Computed values

compound; symmetry; case; experiment; method; remark; result
orthorhombic CoAg3; Pmm2; -; -; GGA-PBEsol; -; "density of electronic states g(E) within roughly 0.2 eV on either side of the Fermi level 0.987 states/eV per atom; Fermi velocity averaged over the Fermi surface 2.617 10⁵ m/s; spin polarisation near the Fermi level -71.79 %; largest atomic spin magnetic moment 1.727 μ_B"
monoclinic HfTa2NbC4; Cm; -1.5% isotropic strain within the (001) plane; -; r²SCAN+rVV10; -; density of electronic states g(E) within roughly 0.2 eV on either side of the Fermi level 0.291 states/eV per atom
Ca2TiNbO6; P4/mmm; -; -; LDA; -; density of electronic states g(E) within roughly 0.2 eV on either side of the Fermi level 0.187 states/eV per atom
tetragonal TiCoIrAl; P4mm; at the lattice parameters of TiCoNiAl; -; LDA; -; "density of electronic states g(E) within roughly 0.2 eV on either side of the Fermi level 0.627 states/eV per atom; Fermi velocity averaged over the Fermi surface 2.599 10⁵ m/s"
CuPt-type Ga2AsSb; -; uniaxial strain ∥ [0001]: -1%; -; GGA-PBEsol; -; "density of electronic states g(E) within roughly 0.2 eV on either side of the Fermi level 0.028 states/eV per atom; strain energy per atom 0.952 meV atom⁻¹; uniaxial stress (tension positive) -1.098 GPa"
Fe3SO6; R3; -; -; rSCAN; -; "density of electronic states g(E) within roughly 0.2 eV on either side of the Fermi level 0.545 states/eV per atom; spin polarisation near the Fermi level -78.14 %; largest atomic spin magnetic moment 3.832 μ_B"
rhombohedral Ge2BiInTe5; R3m; P = 3 GPa; -; rev-vdW-DF2; -; density of electronic states g(E) within roughly 0.2 eV on either side of the Fermi level 0.276 states/eV per atom
tetragonal SiGa; I-4m2; -; -; LDA; -; "density of electronic states g(E) within roughly 0.2 eV on either side of the Fermi level 0.431 states/eV per atom; Fermi velocity averaged over the Fermi surface 11.55 10⁵ m/s"
LiPd2Zn; Fm-3m; on the lattice of LiPd2Sn; -; GGA-PBE; -; "density of electronic states g(E) within roughly 0.2 eV on either side of the Fermi level 0.202 states/eV per atom; Fermi velocity averaged over the Fermi surface 9.512 10⁵ m/s; ħω_p (directional average) 5.708 eV; direction-averaged ρλ 15.31 10⁻¹⁶ Ω m²"
TaRuIrCo; Pmmm; -; -; MS2; -; "density of electronic states g(E) within roughly 0.2 eV on either side of the Fermi level 0.741 states/eV per atom; Fermi velocity averaged over the Fermi surface 4.035 10⁵ m/s"
cubic Sc6InSnC2; Fm-3m; uniaxial strain ∥ [110]: -1%; -; GGA-PBE; -; "density of electronic states g(E) within roughly 0.2 eV on either side of the Fermi level 0.355 states/eV per atom; strain energy per atom 1.217 meV atom⁻¹; uniaxial stress (tension positive) -1.983 GPa"
GaVCGe; P3m1; at 1.5 GPa; -; revPBE; -; "density of electronic states g(E) within roughly 0.2 eV on either side of the Fermi level 0.613 states/eV per atom; spin polarisation near the Fermi level -19.38 %"
AgAu7; Fm-3m; -; -; GGA-PBE; -; "density of electronic states g(E) within roughly 0.2 eV on either side of the Fermi level 0.320 states/eV per atom; Hill-averaged shear modulus GH 26.19 GPa; Young's modulus (Voigt–Reuss–Hill average) 73.77 GPa; C11 154.7 GPa; C12 123.6 GPa; C44 37.16 GPa"
rhombohedral Al3B2P3Sb2; R3m; P = 4 GPa; -; GGA-PBE; -; density of electronic states g(E) within roughly 0.2 eV on either side of the Fermi level 0.121 states/eV per atom
tetragonal magnesium gallate (MgGa2O4); I4/mmm; -; -; r²SCAN; doubtful; density of electronic states g(E) within roughly 0.2 eV on either side of the Fermi level 0.141 states/eV per atom
cubic Pd2ZnBi; Fm-3m; -; -; SCAN; -; "density of electronic states g(E) within roughly 0.2 eV on either side of the Fermi level 0.285 states/eV per atom; Fermi velocity averaged over the Fermi surface 8.157 10⁵ m/s"
Nb2CSi; Pmmn; at 12 GPa; -; WC; -; density of electronic states g(E) within roughly 0.2 eV on either side of the Fermi level 0.571 states/eV per atom
Hf3Nb2C5; R-3m; -; -; r²SCAN; -; density of electronic states g(E) within roughly 0.2 eV on either side of the Fermi level 0.278 states/eV per atom
L10 TiGa; -; -; -; LDA; -; "density of electronic states g(E) within roughly 0.2 eV on either side of the Fermi level 0.669 states/eV per atom; Fermi velocity averaged over the Fermi surface 4.360 10⁵ m/s"
rhombohedral TaNbCN; R3m; -; -; LDA; -; "density of electronic states g(E) within roughly 0.2 eV on either side of the Fermi level 0.302 states/eV per atom; Fermi velocity averaged over the Fermi surface 7.881 10⁵ m/s"
L12 Fe3Pt; Pm-3m; uniaxial strain ∥ [001]: -2%; unstrained Fe3Pt (Pm-3m): ordered moment = 2.7 μB (for Fe); GGA-PBE; -; "density of electronic states g(E) within roughly 0.2 eV on either side of the Fermi level 1.123 states/eV per atom; spin polarisation near the Fermi level -40.56 %; largest atomic spin magnetic moment 2.609 μ_B"
orthorhombic CaZn2Cu3; Cmmm; uniaxial strain ∥ [100]: -3%; -; GGA-PBE; doubtful: the k-mesh, or the interpolation on it, may be too coarse; density of electronic states g(E) within roughly 0.2 eV on either side of the Fermi level 0.464 states/eV per atom
hexagonal AgAl7; P-6m2; -; -; rSCAN; -; density of electronic states g(E) within roughly 0.2 eV on either side of the Fermi level 0.368 states/eV per atom
orthorhombic Na3ScAs2; Cmmm; P = 8 GPa; -; PW91; -; density of electronic states g(E) within roughly 0.2 eV on either side of the Fermi level 0.335 states/eV per atom
YbSi; Cmcm; +1.6% uniaxial strain along [100]; -; r²SCAN+D3(BJ); -; "density of electronic states g(E) within roughly 0.2 eV on either side of the Fermi level 0.305 states/eV per atom; strain energy per atom 1.622 meV atom⁻¹; uniaxial stress (tension positive) 1.480 GPa"
LiRuIn2; Fm-3m; -; -; PBE+SOC; -; "density of electronic states g(E) within roughly 0.2 eV on either side of the Fermi level 0.488 states/eV per atom; Fermi velocity averaged over the Fermi surface 6.410 10⁵ m/s"
AlB2-type hafnium diboride; P6/mmm; [0001] axis strained by +1.6%, remaining dimensions unchanged; -; r²SCAN; -; "density of electronic states g(E) within roughly 0.2 eV on either side of the Fermi level 0.097 states/eV per atom; strain energy per atom 3.495 meV atom⁻¹; uniaxial stress (tension positive) 7.214 GPa"
Ir2P; Fm-3m; -; -; r²SCAN; -; "density of electronic states g(E) within roughly 0.2 eV on either side of the Fermi level 0.266 states/eV per atom; Fermi velocity averaged over the Fermi surface 11.04 10⁵ m/s"
orthorhombic MoAg; Cmmm; -1.6% isotropic strain within the (100) plane; -; r²SCAN; -; "density of electronic states g(E) within roughly 0.2 eV on either side of the Fermi level 0.659 states/eV per atom; Fermi velocity averaged over the Fermi surface 5.992 10⁵ m/s; average of the two in-plane principal stresses (tension taken as positive) -0.843 GPa"
cubic rhenium trioxide; -; uniaxial strain ∥ [001]: -1%; -; LDA; doubtful; density of electronic states g(E) within roughly 0.2 eV on either side of the Fermi level 0.203 states/eV per atom
rhombohedral Si2CGe; R3m; +0.8% isotropic strain within the (0001) plane; -; GGA-PBEsol; -; density of electronic states g(E) within roughly 0.2 eV on either side of the Fermi level 0.208 states/eV per atom
AuCu3-type LaPd3; -; -2% isotropic strain within the (001) plane; -; GGA-PBEsol; doubtful; density of electronic states g(E) within roughly 0.2 eV on either side of the Fermi level 0.244 states/eV per atom